Computed values

formula & space group & case & functional & calculated band gap [eV] & experiment \\
\hline
ordered PbSe$_{0.5}$Te$_{0.5}$ (100) surface & Pmn2$_1$ & 6.8 Å thick layer & hybrid DFT (HSE06) & 1.0 & bulk PbSe0.5Te0.5 (alloy, Fm-3m): band gap 0.3 eV (300 K, optical gap) \\
CoCu2Al4 & R-3m & - & DFT (LDA) & 0.0 & - \\
Mg$_4$La$_4$N$_4$S$_3$O & Cm & - & AM05 & 0.2 & - \\
HgInPSe (11$\bar{2}$0) surface & R3m & 10.5 Å thick layer & hybrid DFT (HSE06) & 1.5 & - \\
Sc$_6$In$_2$N (111) surface & Fm$\bar{3}$m & 20.6 Å thick layer & hybrid DFT (HSE06) & 0.0 & - \\
MgZn$_2$S$_2$Se & Imm2 & - & HSEsol & 3.0 & - \\
Al5NAs4 & Cm & (010) surface, 5.8 Å film & DFT-PBEsol & 0.4 & - \\
FeCo$_3$Pd$_3$ (100) surface & Imm2 & 4.0 Å thick layer & hybrid DFT (HSE06) & 0.0 & - \\
RuRh$_2$Pd (11$\bar{2}$0) surface & R$\bar{3}$m & 4.0 Å thick layer & DFT-PBEsol & 0.0 & - \\
Ti6CO2 & Pnnm & (001) surface, 13.3 Å film & HISS & 0.0 & - \\
AgAl (001) surface & Fd$\bar{3}$m & 4.0 Å thick layer & DFT-PBEsol & 0.0 & - \\
Pb2SnTeSe2 & Cm & - & HSE12 & 0.7 & - \\
tantalum mononitride (110) surface & I4$_1$md & 5.1 Å thick layer & hybrid DFT (HSE06) & 0.8 & bulk TaN (ε, hexagonal, P-62m): band gap 0 eV (a metal, no gap) \\
InGa3Al2N6 & P31m & (10-10) surface, 14.5 Å film & DFT (r2SCAN) & 2.3 & - \\
CoPd$_4$Al$_5$ (110) surface & P4/mmm & 6.3 Å thick layer & DFT (r2SCAN) & 0.0 & - \\
HfZr$_2$Rh$_2$NiAl$_3$ & Amm2 & - & hybrid DFT (HSE06) & 0.0 & - \\
CoPt$_3$Se$_8$ & R$\bar{3}$m & - & hybrid DFT (HSE06) & 0.0 & - \\
Au5Cu & Cmmm & (010) surface, 12.2 Å film & hybrid DFT (HSE06) & 0.0 & - \\
SnTiS$_2$Se$_2$ & P$\bar{1}$ & - & rev-vdW-DF2 & 0.0 & - \\
NiCu$_2$Al$_2$ (010) surface & Cm & 7.1 Å thick layer & HISS & 0.0 & - \\
BaMgH$_4$ (110) surface & Cmcm & 11.8 Å thick layer & PBEsol+D3(BJ) & 2.0 & - \\
Ca$_3$VN$_3$ (001) surface & Cmcm & 5.0 Å thick layer & PBEsol+DMFT & 0.8 & - \\
BaHfAsPO$_8$ & Cm & - & hybrid DFT (HSE06) & 6.5 & - \\
Mg5SSe4 & Immm & (010) surface, 5.4 Å film & hybrid DFT (HSE06) & 3.3 & - \\